Comparing methods with experiment: volume

Ta3AlC2 MAX phase: calculated: DFT (LDA) 12.79 Å³/atom; DFT (PBE) 13.36 Å³/atom; MS-PBEl 13.19 Å³/atom; DFT (PBEsol) 13.07 Å³/atom; DFT (r2SCAN) 13.21 Å³/atom | experiment: 13.18 Å³/atom (293 K, diffraction); 13.32 Å³/atom (293 K, diffraction)
C5H16N2O10P2 (P-1): calculated: CHGNet 0.3.0+D3(BJ) (machine-learned potential) 8.564 Å³/atom; rVV10 8.681 Å³/atom | experiment: 8.76 Å³/atom (193 K, diffraction)
BaAu2S2 (I41/amd): calculated: r²SCAN+rVV10 26.3 Å³/atom; hybrid DFT (HSE06) 27.45 Å³/atom; DFT (PBE) 27.76 Å³/atom; r²SCANh 27.1 Å³/atom; DFT (r2SCAN) 27.08 Å³/atom | experiment: 26.10 Å³/atom (293 K, diffraction)
Cd4SiSe6 (Cc): calculated: r²SCAN+rVV10 26.02 Å³/atom; r²SCANh 26.56 Å³/atom; hybrid DFT (HSE06) 26.97 Å³/atom | experiment: 25.83 Å³/atom (diffraction)
AuCu3-type LuPt3: calculated: DFT (LDA) 15.91 Å³/atom; PBE+D3 16.44 Å³/atom; DFT (PBEsol) 16.3 Å³/atom; PBE0 16.6 Å³/atom; DFT (r2SCAN) 16.63 Å³/atom | experiment: 16.33 Å³/atom (diffraction)
Rb2PdF6 (Fm-3m): calculated: r²SCAN+D3(BJ)-ATM 16.92 Å³/atom; r²SCAN+rVV10 16.53 Å³/atom; DFT (PBEsol) 17.42 Å³/atom; DFT (r2SCAN) 17.29 Å³/atom; hybrid DFT (HSE06) 18.41 Å³/atom | experiment: 17.48 Å³/atom (diffraction)
Ca2Ge7O16 (P-4b2): calculated: hybrid DFT (HSE06) 12.06 Å³/atom; r²SCANh 11.94 Å³/atom; PBE0 12.06 Å³/atom; DFT (r2SCAN) 12.03 Å³/atom | experiment: 11.92 Å³/atom (295 K, diffraction)
Ag3In(IO3)6 (P-1): calculated: DFT (r2SCAN) 15.66 Å³/atom | experiment: 15.72 Å³/atom (296 K, diffraction)
EuCrGeO5 (Pbam): calculated: r²SCAN+U 11.39 Å³/atom | experiment: 11.27 Å³/atom (diffraction)
V3S4 (C2/m): calculated: DFT (PBE) 15.46 Å³/atom; DFT (LDA) 14.35 Å³/atom; MACE-MPA-0 (machine-learned potential) 15.32 Å³/atom; DFT (r2SCAN) 16.61 Å³/atom; DFT (PBEsol) 14.67 Å³/atom | experiment: 15.62 Å³/atom (diffraction)
Na4Ru(NO2)6·H2O (C2/c): calculated: DFT (r2SCAN) 11.74 Å³/atom | experiment: 11.95 Å³/atom (293 K, diffraction)
BaTm2ZnO5 (Pnma): calculated: PBE0 13.3 Å³/atom; DFT (PBE) 13.67 Å³/atom; hybrid DFT (HSE06) 13.3 Å³/atom; DFT (r2SCAN) 13.28 Å³/atom; DFT (LDA) 12.65 Å³/atom | experiment: 13.57 Å³/atom (diffraction); 13.57 Å³/atom (diffraction)